Calculated properties

crystal  symmetry  system  theory  remark  result  measured
SbOI  P4/nmm  -  r2SCAN+D4  -  median energy of optical transitions 4.604 eV  -
Mn13Sn3  Pm-3m  -  r²SCAN  doubtful: the cell isn't fully relaxed  enthalpy of formation 0.1 eV per atom  -
ordered SnS0.75Se0.25  Pmm2  using the Pb4S3Se cell parameters  HSE  -  calculated smallest direct gap 1.241 eV  SnS0.75Se0.25 (alloy, orthorhombic, Pnma): smallest direct gap = 1.2 eV (film, UV-Vis transmission)
Ga2GeTe  Fdd2  I-42d atomic arrangement  HSE  -  calculated band gap 1.0 eV  -
AuPd2NiSn2 intermetallic  P3m1  -  LDA  -  DOS within ~0.2 eV of E_F 0.399 states/eV per atom  -
PbSrPBr  R3m  uniaxial [1-100] strain of +0.5%  r2SCAN+rVV10  -  V/N 31 Å³ per atom  -
Sr3Al intermetallic  P4/mmm  -  PET-OMat-S (machine-learned potential)  -  V/N 43 Å³ per atom  -
CuAu-ordered GaP0.5As0.5  P-4m2  biaxial ε_∥ = +2%, (001) plane  LDA  -  calculated band gap 0.9 eV  unstrained GaP0.5As0.5 (alloy, F-43m): band gap = 2.05 eV
In5Zn intermetallic  Pmma  -  HSE  -  enthalpy of formation 0.0 eV per atom  -
Cs2ScI5 (cesium scandium iodide)  P4/mmm  -  DSH  -  calculated band gap 4.6 eV  -
FePt intermetallic  R-3m  -  GGA-PBEsol  -  V/N 14 Å³ per atom  FePt (P4/mmm): volume = 13.70 Å³/atom (diffraction)
RuTi3Al4 intermetallic  P4/mmm  -  TM  -  DOS within ~0.2 eV of E_F 0.880 states/eV per atom  -
C3H5N3O8  Cmc21  pressure: 2 GPa  MACE-MPA-0+D3(BJ) (machine-learned potential)  doubtful: it relaxed to a cell whose proportions differ from the given one's by over 8%; without LO-TO splitting  maximum zone-center phonon frequency (no LO-TO splitting) 3165 1/cm  -
Pb4CdTe5 (lead cadmium telluride)  C2/m  pressure: 4.5 GPa  HSE  -  V/N 30 Å³ per atom  -
PtNi7 intermetallic  Cmmm  biaxial ε_∥ = +1.6%, (001) plane  PET-OMat-S (machine-learned potential)  -  V/N 12 Å³ per atom  -
1T-Nb2CS2  -  -  BEEF-vdW  -  DOS within ~0.2 eV of E_F 0.308 states/eV per atom  -
PdAuCu3 intermetallic  C2/c  -  r2SCAN+rVV10  -  enthalpy of formation -0.1 eV per atom  -
Ga5ScN6 (gallium scandium nitride)  Pmm2  -  GFN1-xTB (tight binding)  -  bulk modulus B 103 GPa  -
Cu6TiWSe8 (copper titanium tungsten selenide)  F-43m  -  r²SCAN  -  enthalpy of formation -0.5 eV per atom  -
CsCaSbCl6  P312  -  GGA-PBEsol  -  Debye temperature derived from elastic moduli 131.4 K  -
YZn2Tl intermetallic  Cmcm  -  r²SCAN  -  DOS within ~0.2 eV of E_F 0.338 states/eV per atom  -
MgZn2F6 (magnesium zinc fluoride)  P-31m  -  r²SCAN  -  enthalpy of formation -3.0 eV per atom  -
C28H30O2S2  P-1  pressure: 2 GPa  HSE06+D3(BJ)  -  calculated band gap 1.2 eV  -
SrNiP6  C2/m  -  r²SCAN  -  enthalpy of formation -0.4 eV per atom  -
Li2MgCdSb2  P-4m2  -  LDA  -  wavenumber of the lowest-lying optical phonon at the Brillouin zone centre (negative if imaginary) 55.98 1/cm  -
NdY2O4Cl  P4/mmm  -  BEEF-vdW  -  electron effective mass m* 0.57 m0  -
RbNaGeF6  P312  -  PET-MAD-S 1.6 (machine-learned potential)  -  shear modulus (VRH average) 11.17 GPa; Hill-averaged Young's modulus 29.34 GPa; elastic tensor component C11 45.22 GPa; elastic tensor component C12 24.72 GPa; elastic tensor component C13 17.12 GPa; elastic tensor component C33 33.29 GPa  -
SrRhO6Br  P312  -  HSE  doubtful: two programs disagree under PBEsol  ⟨d_NN⟩ 1.903 Å; average Br-site bond length (6 nearest neighbors) 1.805 Å  -
Hf2Ta5 intermetallic  I4/mmm  -  GAM  -  DOS within ~0.2 eV of E_F 1.520 states/eV per atom  -
NbNi3Si2 (niobium nickel silicide)  C2/m  -  PET-OMat-S (machine-learned potential)  -  V/N 13 Å³ per atom  -
HfFeH (hafnium iron hydride)  Pmma  -  HISS  -  calculated band gap 0.0 eV  -
ordered Mg0.2Cd0.4Zn0.4O  P1  biaxial ε_∥ = -3%, (001) plane  vdW-DF  -  calculated smallest direct gap 0.703 eV  -